First-principles data

[rev-vdW-DF2] SnPb₇S₂Se₆ (Pm): mean Pb-site bond distance (CN = 3) = 3.032 Å
[PET-MAD-S 1.6 (machine-learned potential)] ordered Sn₀.₅Ge₂.₅N₄ (F4̄3m), +1.6% uniaxial strain along [001]: cell volume per atom = 10 A^3/atom
[DFT-PBEsol] GdPt₄In (F4̄3m), -0.75% biaxial strain in the (001) plane: electronic density of states near the Fermi level (within about 0.2 eV) = 0.567 states/eV per atom, spin polarization near the Fermi level = -1.37 %, maximum local spin moment = 6.915 μB, E_strain = 1.378 meV atom⁻¹, ⟨σ_∥⟩ (tension positive) = -1.670 GPa
[DFT-PBE] MnNbO4 (Cmmm) (remark: not the ground state): cell volume per atom = 12 A^3/atom
[DFT-PBE] BaMnSb₂ (I4/mmm), +1.8% shear strain between [110] and [001] (remark: not the ground state): avg. NN distance r_NN = 3.057 Å, minimum first-shell coordination distance d_min of Sb = 2.737 Å, first-shell Sb bond distance (max.) = 3.174 Å
[PBE0@PBE] SnGeSiN₄ (Cm): calculated lowest direct band-gap energy E_dir = 3.020 eV
[SevenNet-0 (machine-learned potential)] NaCl-type InTe, -1% biaxial strain in the (001) plane: cell volume per atom = 31 A^3/atom; vs measured: unstrained InTe (Fm-3m): volume = 29.22 Å³/atom (diffraction)
[DFT-PBEsol] Nb2PtPdSi2 (Pmn21): first-shell Nb bond distance (max.) = 3.440 Å
[SevenNet-l3i5 (machine-learned potential)] TiSn₃O₈ (C222): formation enthalpy = -1.9 eV per atom
[DFT-PBEsol] Sr2HfMnO6 (P4/mmm), at 5 GPa (remark: not the ground state): total magnetic moment per atom = 0.3 μ_B/atom
[DFT-PBE] half-Heusler ZrCoAs: cell volume per atom = 17 A^3/atom
[DFT (LDA)] NbMo (Cmmm), -1% biaxial strain in the (001) plane: a = 3.144 Å, unit cell dimension b = 4.468 Å, c lattice constant = 4.508 Å, mass density = 9.903 g cm⁻³, avg. NN distance r_NN = 2.732 Å, minimum first-shell coordination distance d_min of Nb = 2.732 Å
[PBE+D3(BJ)] Zn3In2S6 (P3m1), +1.2% biaxial strain in the (0001) plane: E_strain = 2.167 meV atom⁻¹, ⟨σ_∥⟩ (tension positive) = 1.325 GPa
[DFT (LDA)] Mg₄H₂O₅ (P3̄m1), +1.5% uniaxial strain along [1-100], other dimensions held: calculated lowest direct band-gap energy E_dir = 4.061 eV
[PBE0] ordered LiScSi₀.₅Ge₁.₅O₆ (P1): calculated lowest direct band-gap energy E_dir = 6.553 eV
[DFT-r2SCAN] ordered Sr₀.₅Ca₀.₅V₂O₄ (Imm2): maximum local spin moment = 1.850 μB
[rev-vdW-DF2] hexagonal BN: calculated energy gap = 3.5 eV; vs measured: band gap = 5.9 eV (hexagonal, direct)
[DFT-PBEsol] TaNbO5 (Pm): cell volume per atom = 14 A^3/atom
[PET-OMAD-S (machine-learned potential)] Sr5Ge3H (I4/mcm): cell volume per atom = 28 A^3/atom
[DFT-PBE] Co₃Ag₃Sn₂ (Pmm2): electronic density of states near the Fermi level (within about 0.2 eV) = 1.051 states/eV per atom, spin polarization near the Fermi level = -65.03 %, maximum local spin moment = 1.555 μB
[DFT-PBE] TaVS₅ (Pm), at 1 GPa: first-shell S bond distance (max.) = 2.852 Å, relative volume change = -2.660 %
[DFT-PBE] ordered Ba₀.₅Sr₀.₅TiO₃ (Fm3̄m), +4.5% biaxial strain in the (001) plane, other dimensions held: avg. NN distance r_NN = 2.208 Å, minimum first-shell coordination distance d_min of O = 1.994 Å, first-shell O bond distance (max.) = 2.084 Å
[MACE-MPA-0 (machine-learned potential)] FeCoB₂ (Pmc2₁): cell volume per atom = 8 A^3/atom
[DFT-r2SCAN] CsCl-type LiMg (remark: without LO-TO splitting): highest optical phonon frequency at Γ = 334 cm-1